r2SCAN meta-GGA gives K3TaO8 (space group I-42m) an a of 6.812 Å, a c-axis lattice parameter of 7.767 Å, a mass per unit volume of 3.928 g/cm3, a ⟨d_NN⟩ of 1.838 Å, a shortest K–neighbor distance in the first coordination shell of 2.672 Å and a longest K bond length in the first coordination shell of 2.772 Å. Experimentally, it has a = 6.8 Å (powder X-ray diffraction). DFT (PBE) predicts that PbFCl-type LaOI (space group P4/nmm) has a m_e* of 1.01 m_0. DFT (PBEsol) gives PtCo2Fe (space group Pmm2) (+1.6% uniaxial deformation along [010]) an a of 2.612 Å, a unit-cell parameter b of 4.205 Å, a c-axis lattice parameter of 4.382 Å, a mass per unit volume of 12.73 g/cm3, a ⟨d_NN⟩ of 2.507 Å and a shortest Fe–neighbor distance in the first coordination shell of 2.474 Å. r2SCAN meta-GGA predicts that Mg4GeSiO8 (space group P3m1) (-0.8% uniaxial deformation along [0001]) has a calculated E_gap of 4.80 eV. PET-OMat-S (machine-learned potential) predicts that ordered K1.5Li0.5O (space group Pn-3m) (pressurized to 12 GPa) has a cell volume per atom of 16.0 Å³ per atom. DFT (PBEsol) predicts that SrKCO3F (space group P-6m2) (+2% biaxial strain parallel to (0001)) has a calculated minimum direct band gap of 4.275 eV. Experimentally, unstrained SrKCO3F (P-6m2) has an optical gap of 6.36 eV (single crystal, UV transmission cut-off wavelength). DFT (PBEsol) gives NbZrCSi (space group R3m) a calculated E_gap of 0.00 eV. DFT (PBE) gives AgNaO (space group I4/mmm) (-1% uniaxial deformation along [001]) a wavenumber of the lowest-lying optical phonon at the Brillouin zone centre (negative if imaginary) of 56.22 cm⁻¹, a mean electronic dielectric constant ε_∞ of 4.481 and a mean long-wavelength refractive index of 2.117. DFT (PBEsol) predicts that FeNiO2 (space group P4/mmm) has an average DOS within approximately ±0.2 eV of the Fermi level of 1.007 states/eV per atom, an avg. Fermi velocity v_F of 1.837 10⁵ m/s, a near-E_F spin polarization of -58.02 % and a maximum site-projected spin moment of 3.734 μB. DFT (PBEsol) predicts that Zn2MgO3 (space group Imm2) has a wavenumber of the lowest-lying optical phonon at the Brillouin zone centre (negative if imaginary) of 115.2 cm⁻¹, a mean electronic dielectric constant ε_∞ of 4.163 and a mean long-wavelength refractive index of 2.040. DFT-LDA gives In3AgNi (space group P3m1) (+0.5% biaxial strain parallel to (10-10)) a calculated E_gap of 0.00 eV. r2SCAN meta-GGA gives BaSrZrTiO6 (space group F-43m) (-1% biaxial strain in the (001) plane) a cell volume per atom of 13.2 Å³ per atom. DFT (PBEsol) predicts that InGa2AsSb2 (space group P3m1) (+0.75% shear strain between [0001] and [1-100]) has an average DOS within approximately ±0.2 eV of the Fermi level of 0.075 states/eV per atom, a strain energy per atom of 0.119 meV per atom and a stress in shear of 0.189 GPa. DFT (PBE) predicts that TaTiZrN3 (space group P-3m1) (P-3m1 ordering, 0% unlike pairs) (remark: doubtful: it includes the strain energy of another functional's geometry) has a formation energy per atom of -1.42 eV per atom. PET-OMat-S (machine-learned potential) predicts that PbSn2C3 (space group P3m1) has a bulk modulus K of 106 GPa. PBE+D3 gives ZnGeN2 (space group P-6m2) an average DOS within approximately ±0.2 eV of the Fermi level of 0.379 states/eV per atom and an avg. Fermi velocity v_F of 3.175 10⁵ m/s. DFT (PBEsol) predicts that WNb2TaO8 (space group P-1) has an average DOS within approximately ±0.4 eV of the Fermi level of 0.446 states/eV per atom. DFT (PBEsol) gives Sn2CdMgO6 (space group R3) (+4.5% axial strain along [0001] at fixed cross-section) a harmonic average of the effective mass of holes over crystal directions of 2.209 m_0, a strain energy per atom of 13.03 meV per atom and a uniaxial normal stress (compression negative) of 7.855 GPa. MACE-MPA-0 (machine-learned potential) predicts that a sheet of ZrSe2 (-1.2% uniaxial strain along the shortest lattice vector) has a strain energy per atom of 1.180 meV per atom and a uniaxial stress as force per unit width (positive for tension) of -0.750 N/m. DFT (PBEsol) predicts that Fe2P (space group Pnma) has a formation energy per atom of -0.59 eV per atom. In the lab, Fe2P (P-62m) shows a formation enthalpy of -39 kcal/mol (298 K). DFT (PBEsol) gives cubic BaSnO3 (space group Pm-3m) (remark: doubtful) a harmonic average of the effective mass of holes over crystal directions of 0.971 m_0. WC gives SnTh2 (space group I4/mcm) an average DOS within approximately ±0.2 eV of the Fermi level of 0.815 states/eV per atom. Stillinger-Weber (force field) predicts that HgCdSTe (space group P3m1) has a wavenumber of the lowest-lying optical phonon at the Brillouin zone centre (negative if imaginary) of 60.08 cm⁻¹. r2SCAN meta-GGA gives ZnSO4 (space group F-43m) (pressurized to 1.5 GPa) a cell volume per atom of 19.3 Å³ per atom. Measurements on ZnSO4 (Pnma) at ambient pressure find a volume of 11.48 Å³/atom (diffraction). DFT-LDA predicts that Al2NiCo (space group P4/mmm) (+2% biaxial strain parallel to (001)) has a net spin moment of 0.07 Bohr magnetons per atom. GFN1-xTB (tight binding) predicts that SiGe7 (space group Amm2) (remark: doubtful: the gap is so narrow that the bands may be crossed or inverted) has a calculated minimum direct band gap of 0.073 eV. r²SCAN+D3(BJ) predicts that Zn4SiGe3N8 (space group P1) (-1.2% uniaxial strain along [010]) has a calculated minimum direct band gap of 2.516 eV. r2SCAN meta-GGA gives Cd2CaP2 (space group P-3m1) a calculated E_gap of 1.33 eV. When it is measured, the band gap is 1.58 eV (powder, photoluminescence). DFT (PBE) gives NiMgPCl (space group I-4m2) a formation energy per atom of -0.45 eV per atom. PW91 gives Na3Cl2Br (space group I4/mmm) (+1% biaxial strain parallel to (110)) a cell volume per atom of 25.2 Å³ per atom. PET-OMat-S (machine-learned potential) gives Ni2Co4Rh (space group R3m) (-1.5% biaxial strain parallel to (0001)) a cell volume per atom of 11.1 Å³ per atom. DFT (PBE) gives MgPbSSe (space group P3m1) (pressurized to 2 GPa) a cell volume per atom of 29.6 Å³ per atom.